Calculated properties

| Crystal | Space group | System | expt. | Theory | Computed smallest direct gap [eV] |
|---|---|---|---|---|---|
| anti-CdCl2-type Cs2O | R-3m | (11-20) surface, 14.4 Å film | bulk Cs2O (R-3m): smallest direct gap 2.2 eV (powder, 4.2 K, optical absorption) | HSE06@PBE | 2.155 |
| Na3AsS4 | P-421c | (001) surface, 14.4 Å film | - | GGA-PBEsol | 1.676 |
| chalcopyrite CuInS2 | - | (110) surface plane, 7.8 Å film | bulk CuInS2 (chalcopyrite, I-42d): band gap 1.5 eV (298 K) | HSE06 hybrid DFT | 1.750 |
| Pb6SeTe5 | P-3m1 | (10-10) surface plane, 7.8 Å film | - | HSE06@PBE | 1.142 |
| BaN2Si | Cmce | (001) surface plane, 7.7 Å film | bulk BaN2Si (Cmce): band gap 4.1 eV (powder, diffuse reflectance) | GGA-PBE | 1.744 |
| B2NP | P3m1 | (11-20) surface plane, 7.2 Å film | - | HSE06 hybrid DFT | 2.085 |
| InTe (indium telluride) | I4/mcm | (101) surface plane, 8.1 Å film | bulk InTe (tetragonal TlSe-type, I4/mcm): band gap 0.4 eV (77 K, scanning tunnelling spectroscopy) | HSEsol | 0.961 |
| HLiO | P4/nmm | sheet, 4 layers | - | PBE+D3(BJ) | 3.885 |
| InGaAlAs3 (indium gallium aluminum arsenide) | P6_3mc | (10-10) surface plane, 3.5 Å film | - | HSE06@PBE | 2.302 |
| Al3As2P | P3m1 | (11-20) surface plane, 9.9 Å film | - | HSEsol | 1.726 |
| guanajuatite (Bi2Se3) | - | sheet, 1 layer | Bi2Se3 (tetradymite-type layered, R-3m): optical gap 0.63 eV (few layers, film, 3 layers, optical absorption) | rVV10 | 1.147 |
| AsBaFZn | P4/nmm | (100) surface plane, 8.4 Å film | - | GGA-PBEsol | 0.970 |